Simulation summary

PBEsol, harmonic predicts that K4Ti2Ta2O11 (space group R-3m) (element: Ti) has a PBEsol frequency of the lowest zone-center optical mode (imaginary given as negative) of -35 cm⁻¹, a highest zone-centre vibrational frequency in PBEsol neglecting LO–TO splitting of 924 cm⁻¹, a lowest phonon frequency at cell-doubling q-points (PBEsol, negative if imaginary) of -16 cm⁻¹, a largest imaginary phonon frequency from PBEsol (shown as negative, 0 if none) of -35 cm⁻¹ and a PBEsol highest phonon frequency ω_max of 968 cm⁻¹.

DFT (r2SCAN) predicts that tetragonal SrIr2Pt2Si4 (space group P42mc, no. 105) has an average volume per atom of 16 A^3/atom.

DFT (r2SCAN) predicts that monoclinic CdVF4 (space group P21/c, no. 14) (remark: the magnetic order is undecided) has a magnetic moment per atom of 0.5 μ_B/atom.

DFT-PBE predicts that monoclinic Cu2SiSe3 (space group Cc, no. 9) has a magnetic moment per atom of 0.0 μ_B/atom.

r2SCAN+U gives LiNiO2 (space group P2/c) a calculated minimum direct energy gap of 1.19 eV. In experiments on LiNiO2 (R-3m), the band gap is 0.4 eV (powder).

DFT (r2SCAN) predicts that orthorhombic Mn4Fe2BeSi2 (space group Amm2, no. 38) has a max. atomic moment of 3.20 μ_B, a net magnetization of 1.85 T, a magnitude of the spin polarization at the Fermi level of 21 % and a magnetic energy difference ΔE = E_other − EFM (lowest-energy other order) of 43.8 meV per magnetic atom.

r2SCAN+rVV10 predicts that BaHgSe2 (space group Pmc21) has a magnetic moment per atom of 0.0 μ_B/atom.

a learned potential, on a structure that the potential relaxed and DFT didn't gives LiCoGe2 (space group Cmcm) a V_MLIP (MLIP-relaxed geometry, not DFT-relaxed) of 14.33 A^3/atom, a ΔEf with both energy and relaxation from an ML potential instead of DFT of -0.205 eV atom⁻¹ and a MLIP energy above competing phases (MLIP-relaxed structure, no DFT relaxation) of 64 meV/atom.